First-principles data

Ca5Ir3O12 (P-62m), In substituting for Ir, 1 in 6; PBEsol; DOS near EF (about ±0.4 eV) 0.565 states/eV per atom
Nb4Mo3Cr (P4/mmm), V substituting for Nb (8-fold site), 1 in 16; SG4; DOS near EF (about ±0.4 eV) 0.828 states/eV per atom
Ni2Pt3CoFe2 (Pmmm, #47), Mn-on-Fe substitution (Mn_Fe), 1 in 8; SOGGA (remark: doubtful: it includes the strain energy of another functional's geometry); substitution energy -0.2 eV
AgKF4 (I4/mcm, #140), O-on-F substitution (O_F), 3.12% O; r2SCAN; total spin moment ms of the cell 1 μB; max. atomic spin moment ms 0.866 μB
Pd4Pt4Fe (110) (I4/mmm, #139), 11.6 Å film; r2SCAN; surface energy 1.8 J/m^2
MoN (P3m1), Ru substituting for Mo, 1 in 18; PBEsol; DOS near EF (about ±0.4 eV) 0.500 states/eV per atom
ordered Hf0.8Zr0.2Co (101) (P4/mmm, #123), 9.2 Å film; HSE06; DOS near EF (about ±0.2 eV) 0.350 states/eV per atom; spin polarisation near the Fermi level 28.88 %; max. atomic spin moment ms 1.738 μB
Ag3ScCa2 (P4/mmm, #123), Pd-on-Ag substitution (Pd_Ag) (13-fold site), 16.7% Pd; r2SCAN (remark: doubtful: the k-mesh, or the interpolation on it, may be too coarse); DOS near EF (about ±0.4 eV) 0.627 states/eV per atom
TiTe2 (P6_3mc, #186), nanosheet, 3 layers; HSE06+D3(BJ); calculated VBM–CBM gap 0.0 eV; vs experiment: bulk TiTe2 (P-3m1): band gap = 0 eV (metallic, no gap)
CuAgZr (P-6m2, #187), Hf-on-Zr substitution (Hf_Zr), 1 in 12; r2SCAN; DOS near EF (about ±0.4 eV) 0.618 states/eV per atom
Cu4MnS5 (I-4, #82); PBEsol+DMFT; long-time d-shell moment in the paramagnet (maximum over sites) 1.453 μB; largest instantaneous d-shell moment m_inst 2.410 μB; quasiparticle mass enhancement factor m*/mb 2.671
Zn6W (Fm-3m, #225), Ta-on-W substitution (Ta_W), 1 in 4; PBEsol; DOS near EF (about ±0.4 eV) 0.582 states/eV per atom